compound  space group  case  theory  remark  result  experiment
rocksalt CaSe(110)  #225  10.4 Å thick film  r²SCAN  -  VBM depth below vacuum 4.45 eV  -
CGe$_4$Si$_3$Sn$_2$  #8  -  PET-OMat-S (machine-learned potential)  -  ΔE$_f$ 0.25 eV atom⁻¹  -
Al$_4$InLu$_3$O$_{12}$  #146  -  SevenNet-l3i5 (machine-learned potential)  -  isotropic shear modulus μ (Hill approximation) 92.36 GPa; Young's modulus (Voigt–Reuss–Hill average) 231.0 GPa; highest phonon frequency at q = 0 for the cell used in the calculation 715.9 1/cm; mixing energy relative to LuAlO$_3$ and InAlO$_3$ in the R3c structure 3.872 meV atom⁻¹; ν (Hill average) 0.251; longitudinal wave velocity of the polycrystalline aggregate 6.077 km/s  -
GaP(110)  -  7.8 Å thick film  revPBE  -  EA 3.97 eV  electron affinity = 3.74 eV ((110) face, photoemission ionisation energy less the band gap)
Ge$_2$N$_2$O  #8  P$_{\mathrm{O}}$, 1/6 substitution  GGA-PBEsol  -  total spin moment per cell 1 μ_B; largest single-site spin moment (m$_{max}$) 0.296 μ_B  -
O$_9$Pb$_3$TiZr$_2$  #8  -  SevenNet-0 (machine-learned potential)  -  ΔE$_f$ -2.42 eV atom⁻¹  -
C$_6$Si$_5$Sn  #156  Al$_{\mathrm{Si}}$ (site 1 of 5), 1/15 substitution  MACE-MPA-0+D3(BJ) (machine-learned potential)  -  ΔE$_{sub}$ 0.62 eV  -
AlNi$_2$SbTi$_2$  #160  neutral v$_{\mathrm{Al}}$, supercell of 24 atoms  LDA  doubtful  total spin moment per cell 0.000 μ_B; largest single-site spin moment (m$_{max}$) 0.000 μ_B  -
MgS  P63mc  (10-10) surface, 3.5 Å film  r²SCAN  -  VBM depth below vacuum 4.90 eV  -
In2GaN2As  P3m1  (11-20) surface, 3.6 Å film  PBE+D3(BJ)  -  EA 3.54 eV  -
BGaSb$_2$(11$\bar{2}$0)  #160  8.1 Å thick film  GGA-PBE  -  calculated band-gap energy 0.31 eV  -
AlGa$_2$In$_3$Se$_6$  -  atomically thin sheet  GGA-PBEsol  -  directionally averaged hole effective mass (harmonic mean) 2.732 m_e; mixing energy relative to isostructural InGaSe$_2$ and InAlSe$_2$ sheets -2.784 meV atom⁻¹  -
MgMnMo$_2$N$_4$(11$\bar{2}$0)  #164  5.7 Å thick film  r²SCAN  -  electronic density of states near the Fermi level (within about 0.2 eV) 0.389 states/eV per atom; spin polarization near the Fermi level -30.85 %; largest single-site spin moment (m$_{max}$) 3.031 μ_B  -
HfN$_2$O$_2$W  #12  -  GGA-PBEsol  -  mean Hf–neighbor distance (6 nearest neighbors) 2.141 Å  -
AgPt  #123  -  GGA-PBE  doubtful  electronic density of states near the Fermi level (within about 0.4 eV) 0.661 states/eV per atom  -
Heusler Co$_2$MnSi(110)  -  7.9 Å thick film  GGA-PBEsol  -  net spin moment 1.09 Bohr magnetons per atom  -
NbSSe  #186  atomically thin sheet, 1L nanosheet  PBE+D3(BJ)  doubtful  WF 5.81 eV  -
Pd3Ni3GeSi2  P3  Bi substituting for Si (next to 3 Ni and 6 Pd), 1 in 6  GGA-PBE  -  ΔE$_{sub}$ 2.45 eV  -
Al$_9$AuPd$_5$  #157  intermediate pair  EAM (force field)  -  binding energy E$_b$ of the defect pair (negative for attraction) -0.007 eV  -
STeZn$_2$(11$\bar{2}$0)  #160  8.1 Å thick film  GGA-PBE  -  calculated band-gap energy 1.99 eV  bulk ZnS0.5Te0.5 (alloy): band gap = 2.36 eV
HfZr2Ti2N5  R-3m  -  revTPSS  doubtful: it includes the strain energy of another functional's geometry  ΔE$_f$ -1.81 eV atom⁻¹  -
rutile GeO2  P42/mnm  (110) surface, 6.3 Å film  r²SCAN  -  VBM depth below vacuum 8.45 eV  -
HfO$_8$Ti$_2$Zr  #25  In$_{\mathrm{Ti}}$ (site 1 of 2), 1/4 substitution  r²SCAN  doubtful: it includes the strain energy of another functional's geometry  ΔE$_{sub}$ 6.88 eV  -
Sc3In2N5  C2/m  (100) surface, 9.3 Å film  PET-MAD-S 1.6 (machine-learned potential)  -  γ$_{surf}$ 3.07 J/m²  -
FeGa$_3$  #136  -  PET-OMat-S (machine-learned potential)  -  V/N 16.1 Å³/atom  volume = 16.07 Å³/atom (diffraction)
Ge$_3$N$_8$Si$_3$  #166  neutral Si$_{\mathrm{Ge}}$, supercell of 28 atoms  r²SCAN  -  average outward breathing displacement of the defect's nearest neighbours -0.061 Å; largest displacement magnitude among host-lattice atoms 0.065 Å  -
CdSSeZn  #156  Al$_{\mathrm{Zn}}$ (site 3 of 3), 1/9 substitution  GGA-PBEsol  -  unit-cell parameter a 4.031 Å; unit-cell edge length c 20.25 Å; average of the 4 shortest interatomic distances from the doping site 2.364 Å; lattice volume change on a per-atom basis 0.835 %  -
GeSi2N4  P21/m  Sb substituting for Ge, 1 in 4  B3LYP  doubtful  total spin moment per cell 0.500 μ_B; largest single-site spin moment (m$_{max}$) 0.098 μ_B  -
GeSiN2O  Cc  (010) surface, 5.6 Å film  LDA  -  calculated band-gap energy 2.16 eV  -
GeO$_4$Sn(010)  #65  6.6 Å thick film  PW91  doubtful: it includes the strain energy of another functional's geometry  γ$_{surf}$ 0.79 J/m²  -
CuZn  R-3m  (11-20) surface, 5.3 Å film  r²SCAN  -  calculated band-gap energy 0.00 eV  bulk CuZn (Pm-3m): band gap = 0 eV (metallic, no gap)
Cd3ZnS4  Pmm2  -  Stillinger-Weber (force field)  -  isotropic shear modulus μ (Hill approximation) 35.79 GPa; Young's modulus (Voigt–Reuss–Hill average) 90.34 GPa  -